Simulation summary

At the HSE06@PBE level, ordered In<sub>0.75</sub>Ga<sub>0.25</sub>Te in No. 156 shows a theoretical band gap of 0.7 eV.
At the PBEsol level, cubic Ba<sub>2</sub>BiTaO<sub>6</sub> (+1.5% [001] uniaxial strain) shows a theoretical band gap of 2.6 eV. Experiment gives Ba2BiTaO6 (R-3) a band gap of 3.2 eV (film, 40 nm, optical absorption).
According to PBE, Cd2MgSSe2 in I-4m2 has a theoretical band gap of 1.3 eV.
According to HSE06@PBE, PbSrPt2O6 in P-6m2 (on the lattice of BaSrPt2O6) has a theoretical band gap of 2.3 eV.
At the HSE06@PBE level, F2 I1 Na1 O2 in No. 63 shows a theoretical band gap of 5.7 eV.
At the revPBE level, an isolated sheet of Bi1 S3 Sb1 (in the BiSbSe<sub>3</sub> lattice) shows a theoretical band gap of 0.6 eV.
At the PBEsol level, Ba1 Cd1 Se2 in No. 166 (pressurized to 6 GPa) shows a theoretical band gap of 1.3 eV.
According to PBE, Ge2 Se1 Sn1 Te2 in No. 44 (biaxially strained by +2.4% in the (001) plane) (remark: doubtful: the gap is so narrow that the bands may be crossed or inverted) has a theoretical band gap of 0.0 eV.